Na substituting for Li (site 2 of 2) in Cs2Li3GaO4 [Ibam] (1 in 12) was studied in GW (G₀W₀@HSE06), where its calculated widest gap near the Fermi level equals 6.458 eV and its calculated gap between filled and empty levels equals 6.458 eV.
In experiments on undoped BiCuO8W2 (P1), the band gap is 1.97 eV (powder, band-edge photoluminescence). The point defect Mo_W (site 2 of 2) in triclinic BiCuO8W2 [#1] (1 out of 8) was studied in DFT-r2SCAN (remark: doubtful: the cells may differ in a second way, such as a distortion that only some of them made, so their differences needn't come from the stated change), where its calculated widest gap near the Fermi level equals 0.971 eV and its calculated gap between filled and empty levels equals 0.971 eV.
Within HISS, tetragonal CdHg2MgS4 [#121] is found to have a calculated widest gap near the Fermi level of 2.137 eV and a calculated gap between filled and empty levels of 2.137 eV.
Within optB88-vdW, Pb substituting for Bi in LaBi2O4I [P4/mmm] (1 in 8) is found to have a calculated widest gap near the Fermi level of 1.439 eV and a calculated gap between filled and empty levels of 0.000 eV.
Te substituting for Se in Cd3S2Se [Fdd2] (1 in 4) was studied in r²SCAN+D4, where its calculated widest gap near the Fermi level equals 1.254 eV and its calculated gap between filled and empty levels equals 1.254 eV.
Within HSE06+D3(BJ), the neutral point defect O_i in rhombohedral Hf3Se8Ti [#166] (24 atoms per supercell) is found to have a calculated widest gap near the Fermi level of 0.782 eV and a calculated gap between filled and empty levels of 0.782 eV.
Within DFT (LDA), the neutral point defect Sn_Zr in triclinic Hf2S10SnZr2 [#2] (30 atoms per supercell) is found to have a calculated widest gap near the Fermi level of 0.559 eV and a calculated gap between filled and empty levels of 0.559 eV.
PbBrI [R-3m] was studied in DFT-HSE06, where its calculated widest gap near the Fermi level equals 2.809 eV and its calculated gap between filled and empty levels equals 2.809 eV.
orthorhombic Cd3Se8Zn5 [#25] was studied in DFT-HSE06, where its calculated widest gap near the Fermi level equals 1.932 eV and its calculated gap between filled and empty levels equals 1.932 eV.
As measured, undoped HfO4Si (amorphous) has a band gap of 6.0 eV. The point defect Re_Hf in zircon-type HfO4Si (1 out of 8) was studied in DD-r²SCANH (remark: doubtful), where its calculated widest gap near the Fermi level equals 3.722 eV.
Hf substituting for V in tetragonal zircon BiVO4 [I41/amd] (12.5% Hf) was studied in r²SCAN+D3(BJ), where its calculated widest gap near the Fermi level equals 2.682 eV and its calculated gap between filled and empty levels equals 0.000 eV.
K2CdPbO4 [P2/m] was studied in DD-RSH-CAM (remark: doubtful), where its calculated widest gap near the Fermi level equals 3.497 eV.